First-principles data

ZnInGaO4 [Imma] was studied in MACE-MPA-0 (machine-learned potential), where its cell volume per atom equals 12.0 Å^3/atom.
MnSe [Cmc21] was studied in MACE-MPA-0+D3(BJ) (machine-learned potential) (remark: doubtful), where its cell volume per atom equals 25.4 Å^3/atom. Experimentally, MnSe (P63mc) has a volume of 24.70 Å³/atom (diffraction).
Sc3AlN [Pm-3m] was studied in LDA, where its cell volume per atom equals 16.3 Å^3/atom.
Within PBEsol, CePdGa6 [P4/mmm] (-1% (100) biaxial strain) is found to have a cell volume per atom of 18.1 Å^3/atom.
B2 MnV was studied in LDA, where its cell volume per atom equals 11.2 Å^3/atom. Experimentally, it has a volume of 12.19 Å³/atom (diffraction).
Within r2SCAN, Ti3Pt [Pm-3n] is found to have a cell volume per atom of 15.9 Å^3/atom. As measured, it has a volume of 15.91 Å³/atom (diffraction).
Within optB86b-vdW, SnGe [C2/m] (+1.5% (001) biaxial strain) is found to have a cell volume per atom of 24.0 Å^3/atom.
Within PBEsol, Cd2ZnSeTe2 [P3m1] (-0.8% (10-10) biaxial strain) is found to have a cell volume per atom of 29.8 Å^3/atom.
Cu2ZrP2 [P-3m1] ([0001] axis strained uniaxially by -2.4%) was studied in PET-OMAD-S (machine-learned potential), where its cell volume per atom equals 14.9 Å^3/atom.
BiSbSeTe2 [Cm] was studied in PET-OMAD-S+D3(BJ) (machine-learned potential), where its cell volume per atom equals 28.9 Å^3/atom.
BiSbTe3 [R-3m] (R-3m-ordered, unlike-pair fraction 33%) was studied in revPBE+D3(BJ), where its cell volume per atom equals 31.9 Å^3/atom.
Within PBEsol, Ca3MgO4 [P4/mmm] is found to have a cell volume per atom of 12.7 Å^3/atom.